How well do first-principles methods describe rosiaite-type NiSb2O6?

Lattice constant a. Calculations give 5.171 Å with r²SCAN and 5.184 Å with PBEsol. Experiment gives 5.076 Å (powder XRD).

Lattice constant c. Calculations give 4.376 Å with PBEsol and 4.421 Å with r²SCAN. In the lab it is 4.533 Å (powder XRD).